glaserite-type Na3Fe(PO4)2: theory against experiment

Net moment. Experiment gives 0.375 μB (saturation moment per atom, powder, in a saturating field, 1.4 K, pulsed-field magnetisation to 50 T). Calculations give 0 μB/atom with r²SCAN+U, 0.357 μB/atom with PBE+U and 0.357 μB/atom with r2SCAN.